Simulation summary

Task: estimate the r2SCAN+rVV10 result for TlHgOF in P2$_1$/m, No. 11.
Answer: cell volume per atom 18.7 Å^3/atom

Q: What does r²SCAN give for Ti$_2$Ta$_4$Ni$_2$Si in I4/mcm, No. 140?
A: The cell volume per atom is 15.4 Å^3/atom.

Task: estimate the GGA-PBE result for Hf2CrRe3 in P63/mmc.
Answer: cell volume per atom 16.8 Å^3/atom

Task: estimate the HSE result for LaYNCl$_3$ in P2$_1$/m, No. 11.
Answer: cell volume per atom 24.5 Å^3/atom

Task: estimate the r²SCAN result for Mg2HgF6 in P-31m.
Answer: cell volume per atom 12.7 Å^3/atom

Q: What does r2SCAN+U give for Cs$_6$V$_2$Br$_5$F$_7$ in Amm2, No. 38?
A: The cell volume per atom is 30.7 Å^3/atom.

Q: What does GGA-PBE give for Sr2HfTiO6 in I4/m?
A: The cell volume per atom is 13.1 Å^3/atom.

Q: What does GGA-PBE give for defect chalcopyrite zinc thiogallate?
A: The cell volume per atom is 21.6 Å^3/atom.

Task: estimate the r²SCAN result for marcasite FeS2 in Pnnm (no spin).
Answer: cell volume per atom 13.5 Å^3/atom
When FeS2 (Pnnm) is measured, the volume is 13.61 Å³/atom (diffraction).

Task: estimate the r2SCAN+rVV10 result for Sr$_2$CaTl in I$\bar{4}$, No. 82.
Answer: cell volume per atom 40.3 Å^3/atom

Q: What does r2SCAN+rVV10 give for Ag$_2$Pb$_3$Se$_4$ in R$\bar{3}$m, No. 166?
A: The cell volume per atom is 26.2 Å^3/atom.

Q: What does GGA-PBE give for U$_2$IrC$_2$ in I4/mmm, No. 139?
A: The cell volume per atom is 15.1 Å^3/atom.
In the lab, U2IrC2 (I4/mmm) shows a volume of 15.12 Å³/atom (diffraction).

Task: estimate the r²SCAN result for Sr$_2$GdPd$_4$As$_4$ in Pmmm, No. 47.
Answer: cell volume per atom 20.9 Å^3/atom

Q: What does r²SCAN give for LiMgGa$_2$ in I4/mmm, No. 139?
A: The cell volume per atom is 16.9 Å^3/atom.

Task: estimate the r²SCAN result for beryllium metaphosphate in C2, No. 5.
Answer: cell volume per atom 16.6 Å^3/atom
Experiment gives BeP2O6 (P21/c) a volume of 11.51 Å³/atom (diffraction).

Q: What does r2SCAN+D4 give for (CNCl)$_2$(CO$_2$) in C2/m, No. 12?
A: The cell volume per atom is 18.3 Å^3/atom.